DFT (PBEsol) gives antiperovskite Ti3InC (Pm-3m) a bulk modulus B of 160 GPa. DFT (PBEsol) predicts that Hf2TiB6 (R-3m) has a bulk modulus B of 264 GPa. PET-OMAD-S (machine-learned potential) gives AlB2-type YB2 a bulk modulus B of 154 GPa. DFT (PBEsol) gives zinc-blende ZnO (+1% (111) biaxial strain) a bulk modulus B of 140 GPa. In experiments on ZnO (wurtzite (B4), P63mc), the bulk modulus is 136 GPa (powder, 300 K, high-pressure XRD). PET-OMAD-S (machine-learned potential) gives SrMoSe4 (I41/a) a bulk modulus B of 34 GPa. DFT (PBEsol) predicts that WTaNb2C4 (P4/mmm) has a bulk modulus B of 344 GPa. DFT (PBEsol) predicts that AlIn3P4 (P-43m) has a bulk modulus B of 72 GPa. DFT (PBEsol) gives rock-salt KBr (Fm-3m) a bulk modulus B of 16 GPa. Experimentally, it has a bulk modulus of 14.8 GPa (rocksalt, 293 K). PET-OMAD-S (machine-learned potential) gives chalcopyrite AgAlS2 a bulk modulus B of 71 GPa. PET-OMAD-S (machine-learned potential) gives ordered RuGe0.25Si0.75 (R3) a bulk modulus B of 189 GPa. DFT (PBEsol) predicts that zinc-blende BeS (F-43m) (at 6 GPa) has a bulk modulus B of 120 GPa. When BeS (F-43m) at ambient pressure is measured, the bulk modulus is 105 GPa. MACE-MPA-0 (machine-learned potential) predicts that AgNi2Sn (Fm-3m) has a bulk modulus B of 132 GPa.